crystal, symmetry, case, theory, remark, result, measured
Ba2Ga3Al4Ge, P-4m2, -, PBEsol, -, bulk modulus 57 GPa, -
C30H32N2O2, #2, at 3 GPa, PET-MAD-S 1.6+D3(BJ) (machine-learned potential), -, lowest optical phonon at the zone centre (negative if imaginary) 54.78 cm⁻¹, -
MoCo, #221, -, WC, not the ground state, computed band gap 0.00 eV, -
BaSiO3, R-3m, +1.5% biaxial strain in the (0001) plane, TM, -, mean electron mass 0.40 m_e, -
TaNi, Pmma, -, r²SCAN, -, density 14.18 g/cm³; mean distance to the nearest neighbour 2.637 Å; lattice constant a 13.16 Å; lattice constant b 2.749 Å; lattice constant c 4.654 Å; mean distance from the Ni site to its 12 nearest neighbours 2.705 Å, -
K3LuMn2O7, P63/mmc, -, PBE+U, -, largest spin moment on one atom 3.130 μB, -
Rb2TeCl4I2, #87, -, r²SCAN, -, computed band gap 2.14 eV, -
HgCoC4N4Se4, I-4, -1.6% biaxial strain in the (001) plane, HSE06, -, lattice constant a 11.15 Å; lattice constant c 5.490 Å; density 3.303 g/cm³; mean distance to the nearest neighbour 1.506 Å; shortest distance from C to its first shell of neighbours 1.157 Å; longest distance from C to its first shell of neighbours 1.157 Å, "unstrained HgCoC4N4Se4 (I-4): a = 11.281, c = 4.621 Å (213 K, diffraction)"